Simulation summary

Q: What does DFT-PBEsol give for a slab model of the (112̄0) surface of CTa₂ (about 8 Å thick, with Nb for the outermost Ta)?
A: The density of states within about 0.2 eV of the Fermi level is 0.613 states/eV per atom.

Q: What does BEEF-vdW give for the (010) surface of Sr2PtZn (P21/m) (4.4 Å film)?
A: The work function is 2.84 eV.

Task: estimate the DFT (LDA) result for the PbLi₂GeS₃Se (010) surface (Cm) (18.4 Å film) (remark: doubtful: it includes the strain energy of another functional's geometry).
Answer: surface energy 0.45 J/m2

Q: What does r²SCAN+SOC give for the Sc₃La₂ (112̄0) surface (R3̄m) (3.4 Å film)?
A: The work function is 2.69 eV.

Q: What does DFT-PBEsol give for the CrHfN (100) surface (P4/nmm) (7.7 Å film) (remark: doubtful)?
A: The surface energy is 3.19 J/m2.

Task: estimate the DFT-HSE06 result for the (101) surface of BaFe2Si2 (I4/mmm) (7.6 Å film).
Answer: density of states within about 0.2 eV of the Fermi level 0.222 states/eV per atom, spin polarisation near the Fermi level 11.79 % and largest spin moment on one atom 2.958 μB

Q: What does MGGAC give for AlTa₂Zr₃C₂ (P3m1)?
A: The density of states within about 0.2 eV of the Fermi level is 0.596 states/eV per atom.

Q: What does DFT-PBEsol give for the Ni₈PtCo₂ (001) surface (C2/m) (5.4 Å film)?
A: The net moment is 0.89 μB/atom.

Q: What does DFT-PBEsol give for BiMg₄K₂Rb₂Sb₃ (I4mm)?
A: The energy of formation is -0.56 eV/atom.

Task: estimate the DFT-HSE06 result for an As_Cu center in CdCu₂SiSe₄ (Pmn2₁) (1 in 8).
Answer: lattice constant a 8.038 Å, lattice constant b 7.005 Å, lattice constant c 6.651 Å and change in volume per atom 2.741 %

Task: estimate the DFT-r2SCAN result for MgBaAsH (P3m1) (remark: doubtful).
Answer: mean electron mass 0.38 m_e

Q: What does DFT-PBEsol give for VTaGe (Pnma)?
A: The energy of formation is -0.46 eV/atom.

Task: estimate the r²SCAN+rVV10 result for a sheet of HfZrS3Se (C2/m) (3 layers).
Answer: electron affinity 5.31 eV

Q: What does WC give for scheelite LuLiF₄ (remark: doubtful)?
A: The hole mass (harmonic mean over directions) is 7.518 m_e.

Q: What does DFT-PBEsol give for a (001) film of ScVSb (about 13 Å thick (on the ordered crystal's own axes), with Y for the outermost Sc)?
A: The net moment is 0.05 μB/atom.

Q: What does PBEsol+D4 give for the rock salt AmP (001) surface (11.3 Å film)?
A: The net moment is 3.00 μB/atom.

Task: estimate the DFT-HSE06 result for PbSnRu (Ima2).
Answer: longitudinal speed of sound in a polycrystal 4.121 km/s, transverse speed of sound in a polycrystal 2.239 km/s and elastic Debye temperature 272.7 K

Task: estimate the HSE06+D3(BJ) result for Hf₂TaS₄Te₂ (Cm).
Answer: density of states within about 0.4 eV of the Fermi level 0.395 states/eV per atom

Task: estimate the DFT-PBEsol result for the Mo₂TaN₃ (101̄0) surface (P3̄1m) (4.3 Å film).
Answer: surface energy 2.89 J/m2

Q: What does DFT-HSE06 give for a neutral Sn-on-Y antisite in YPd2Sn (P63/mmc) (32-atom cell)?
A: The density of states within about 0.4 eV of the Fermi level is 0.332 states/eV per atom.

Q: What does DFT-PBEsol give for a Pb_In center in InAsO₄ (Cmcm) (1 in 8)?
A: The net spin moment of the cell is 0.926 μB and the largest spin moment on one atom is 0.170 μB.

Q: What does DFT-r2SCAN give for a Ni_Ir center in Co₆IrTa (P4/mmm) (1 in 4)?
A: The lattice constant a is 3.599 Å, the lattice constant c is 7.294 Å, the mean distance from the doped site to its 12 nearest neighbours is 2.476 Å and the change in volume per atom is -1.271 %.

Q: What does DFT-r2SCAN give for W2Rh9Ga (P4/mmm)?
A: The lattice constant a is 3.828 Å and the lattice constant c is 11.47 Å.

Q: What does PET-OMat-S (machine-learned potential) give for CoMn₃ (Fm3̄m)?
A: The lowest optical phonon at the zone centre (negative if imaginary) is 184.7 cm⁻¹.

Q: What does TPSS give for zircon VLuO₄?
A: The calculated band gap is 2.94 eV.
As measured, it has a band gap of 3.87 eV (luminescence excitation spectra).

Q: What does DFT-PBEsol give for CoLaSrH₆ (F4̄3m)?
A: The volume is 10.7 Å³/atom.

Task: estimate the HISS result for the Mn₃Cd₂O₈ (110) surface (C2/m) (15.1 Å film) (remark: not the ground state).
Answer: largest spin moment on one atom 2.814 μB

Task: estimate the DFT-HSE06 result for a V_Mg[0] center (next to 8 Mg, 2 Sr and 2 Zn) in ZnMg₄Sr (Pmma) (24-atom cell, from the pure elements) (remark: doubtful: it includes the strain energy of another functional's geometry).
Answer: defect formation energy 0.87 eV

Q: What does LDA+SOC give for a nanosheet of 1T-HfSe₂ (P3̄m1) (2 layers)?
A: The electron affinity is 5.29 eV.

Task: estimate the DD-RSH-CAM result for Re substituting for Sc in YScO3 (Pnma) (1 in 8).
Answer: calculated gap between filled and empty levels 3.081 eV, net spin moment of the cell 2 μB and largest spin moment on one atom 1.275 μB

Task: estimate the mBEEF result for the (001) surface of PbSnSe2 (P4/nmm) (12.1 Å film).
Answer: electron affinity 3.30 eV

Q: What does r²SCAN+SOC give for a Be_Ru center in RuB₂ (Pmmn) (1 in 8)?
A: The density of states within about 0.4 eV of the Fermi level is 0.230 states/eV per atom.